With r2SCAN, we obtain for ScO$_{2}$H [R3m] a ΔE$_{f}$ of -2.78 eV per atom. Experimentally, ScO2H (orthorhombic) has a formation enthalpy of -1093.3 kJ/mol (298 K).
With r2SCAN, we obtain for Th$_{2}$O$_{3}$Te [P4/nmm] a ΔE$_{f}$ of -3.54 eV per atom.
Calculations on NbLiB$_{4}$ [Pmmm] with PBE yield a ΔE$_{f}$ of -0.45 eV per atom.
With r2SCAN+rVV10, we obtain for InTlS$_{2}$-III a ΔE$_{f}$ of -0.71 eV per atom.
Calculations on SnCdPt [F$\bar{4}$3m] with PBE yield a ΔE$_{f}$ of -0.40 eV per atom.
Calculations on C3Hf2U [Immm] with r2SCAN yield a ΔE$_{f}$ of -0.79 eV per atom.
With r2SCAN, we obtain for LiZn7 [Fm-3m] a ΔE$_{f}$ of -0.04 eV per atom.
Calculations on LiCuO2 [C2/m] with r2SCAN yield a ΔE$_{f}$ of -1.25 eV per atom.
With r2SCAN+rVV10, we obtain for VCs$_{3}$O$_{4}$ [I$\bar{4}$3m] a ΔE$_{f}$ of -2.31 eV per atom.
With r2SCAN, we obtain for Bi$_{2}$PdZr$_{3}$Hf$_{3}$ [P$\bar{6}$2m] a ΔE$_{f}$ of -0.44 eV per atom.
Calculations on kieserite-type MgSeO$_{4}$·H$_{2}$O [C2/c] with r2SCAN yield a ΔE$_{f}$ of -1.42 eV per atom. Experimentally, MgSeO4(H2O)1 (phase not stated) has a formation enthalpy of -1298.2 kJ/mol (powder, 298.15 K, solution calorimetry).
Calculations on TiP2 [C2/m] with r2SCAN yield a ΔE$_{f}$ of -0.70 eV per atom.
With r2SCAN+rVV10, we obtain for AlLiH$_{4}$ [I$\bar{4}$] a ΔE$_{f}$ of -0.17 eV per atom. Measurements on AlLiH4 (P21/c) find a formation enthalpy of -116.3 kJ/mol, or -0.2009 eV/atom (298.15 K).
Calculations on MoTeO5 [P21] (no spin) with r2SCAN+rVV10 yield a ΔE$_{f}$ of -1.66 eV per atom.
With r2SCAN, we obtain for Be$_{3}$CuSc$_{2}$ [R$\bar{3}$m] a ΔE$_{f}$ of -0.16 eV per atom.
Calculations on BiNaCl$_{4}$ [P$\bar{1}$] with r2SCAN+rVV10 yield a ΔE$_{f}$ of -1.54 eV per atom.
Calculations on MgNb2O4 [C2/m] with r2SCAN yield a ΔE$_{f}$ of -2.60 eV per atom.
Calculations on TiRb$_{2}$As$_{2}$ [Ibam] with r2SCAN+rVV10 yield a ΔE$_{f}$ of -0.80 eV per atom.
Calculations on MgNaH$_{3}$ [R$\bar{3}$c] with r2SCAN+rVV10 yield a ΔE$_{f}$ of -0.31 eV per atom. In experiments on MgNaH3 (Pnma), the formation enthalpy is -145 kJ/mol (from hydrogen's equilibrium pressures).
With r2SCAN+rVV10, we obtain for ordered Cs$_{0.5}$Rb$_{0.25}$K$_{0.25}$I [P4/mmm] a ΔE$_{f}$ of -1.74 eV per atom.
Calculations on KH3ClF3 [R3] with r2SCAN+rVV10 yield a ΔE$_{f}$ of -1.83 eV per atom.
With r2SCAN+rVV10, we obtain for Cs$_{3}$BAs$_{2}$ [C2/c] a ΔE$_{f}$ of -0.52 eV per atom.
With r2SCAN, we obtain for Na3ScF6 [P21/c] a ΔE$_{f}$ of -3.52 eV per atom.
Calculations on ZnGeN$_{2}$ [I$\bar{4}$2d] with r2SCAN yield a ΔE$_{f}$ of -0.33 eV per atom.